formula  space group  system  functional  remark  volume [A^3/atom]  experiment
Al2Ti2O7  C2/c  external pressure of 6 GPa  DFT-PBEsol  -  11.2  -
Ba4SrMgN2Bi2  Cmmm  -  DFT-HSE06  -  30.5  -
Zr2NbB6  R-3m  -  PET-OMat-S (machine-learned potential)  -  10.0  -
Ca2MgAu2  Immm  -  BEEF-vdW  -  25.8  -
CdLaAu2Zn2  P-3m1  +1.5% uniaxial strain along [11-20]  DFT-HSE06  -  21.1  -
Cr2GaN  R3m  spins alternating (11-20) planes  SOGGA  -  10.8  -
RhCo2  Fd-3m  -  BEEF-vdW  -  12.4  -
AuPbAs  P213  -  r2SCAN+SOC  -  23.5  -
Cu2ZnSiSe4  Pmn21  +1% biaxial strain in the (010) plane  DFT-HSE06  -  21.7  -
W (tungsten)  P63/mmc  -  DFT-r2SCAN  -  16.3  W (Im-3m): volume 15.85 Å³/atom (diffraction)
87R-SiC  R3m  +0.8% biaxial strain in the (0001) plane  DFT-HSE06  -  10.4  unstrained SiC (R3m): volume 10.36 Å³/atom (diffraction)
ordered In0.5Sc0.5N  P3m1  -  DFT-r2SCAN  -  14.1  -
CaSrP2Te3Se3  P1  -  PET-MAD-S 1.6+D3(BJ) (machine-learned potential)  -  30.4  -
NaFe2BiO6  R3  ferromagnetically ordered  DFT-r2SCAN  -  10.9  -
NiCdF6  R-3  -  DFT-PBEsol  -  12.3  -
Ti4Ru2NiAl9  P4mm  under uniaxial strain of +1% in the [001] direction  DFT-PBEsol  -  14.6  -
La2NiZrO6  R-3  -  DFT-r2SCAN  not the ground state  13.0  -
PbZnSe2  I-42d  -  DFT-PBEsol  -  25.5  -
PtTa2Te6  C2/m  external pressure of 2 GPa  r2SCAN+D3(BJ)  -  25.9  -
PtPdSi2  P21/m  -3% (100) biaxial strain  DFT-r2SCAN  -  14.5  -
LiGe2As3  Imm2  -  PET-OMat-S (machine-learned potential)  -  23.9  -
SrAg3Ga2  P6/mmm  -  DFT (LDA)  -  19.4  -
LaF2I  R-3m  -3% (0001) biaxial strain  HSE06+D3  -  21.4  -
C9H6CrO3  P21/m  at 2 GPa  HSE06+D3  -  9.9  C9H6CrO3 (P21/m) at ambient pressure: volume 11.10 Å³/atom (100 K, diffraction)